DFT results

[HSE06@PBE] Ru4GeSi3 (space group R3): calculated band gap = 0.33 eV
[DFT (LDA)] Mn₆ZnGeC₂ (space group P4/mmm), under uniaxial strain of +0.5% in the [001] direction: lattice constant a = 3.719 Å, lattice constant c = 7.502 Å, density = 7.871 g/cm³, mean distance to the nearest neighbour = 2.012 Å, shortest distance from Zn to its first shell of neighbours = 2.629 Å, longest distance from Zn to its first shell of neighbours = 2.693 Å
[DFT (LDA)] GaBP₂ (space group P3m1), (0001) biaxial strain, ε = -1%: energy relative to the unstrained cell = 2.666 meV/atom, mean in-plane stress, positive in tension = -2.835 GPa
[rVV10] PbMgSeTe (space group R3m) (remark: without LO-TO splitting): highest zone-center phonon frequency = 281 cm-1
[DFT (PBEsol)] Al₂AsSb (space group P3m1): calculated smallest direct gap = 0.276 eV
[PBE+D3(BJ)] 1T-TiSe₂, external pressure of 1.5 GPa: resistivity times mean free path, ρλ (in the basal plane) = 22.62 10⁻¹⁶ Ω m², resistivity times mean free path, ρλ (along c) = 46.41 10⁻¹⁶ Ω m²
[WC] Fe2CoPd5 (space group P4/mmm): density of states within about 0.2 eV of the Fermi level = 0.682 states/eV per atom, spin polarisation near the Fermi level = -54.18 %, largest spin moment on one atom = 3.141 μB
[DFT (PBE)] CdGeNAs (space group P3m1), on the lattice of CdGeNSb (remark: without LO-TO splitting): highest zone-center phonon frequency = 607 cm-1
[DFT (PBE)] cubic BaZrO3 (space group Pm-3m): Poisson's ratio (Hill average) = 0.238, longitudinal speed of sound in a polycrystal = 6.773 km/s, transverse speed of sound in a polycrystal = 3.971 km/s, elastic Debye temperature = 527.5 K; vs experiment: Poisson's ratio 0.237 (polycrystal, 96% dense, 298 K), Debye temperature 544 K (from elastic constants, ultrasonic pulse echo)
[DFT (PBEsol)] V2AlC MAX phase (space group P63/mmc): volume = 11.7 Å³/atom
[rev-vdW-DF2] CdSn₂GeO₄ (space group Cm), external pressure of 3 GPa: mean electron effective mass = 0.88 m_e
[DFT (PBE)] HfTiV2Se8 (space group Cmm2): density of states within about 0.4 eV of the Fermi level = 0.550 states/eV per atom, spin polarisation near the Fermi level = 63.43 %, largest spin moment on one atom = 1.327 μB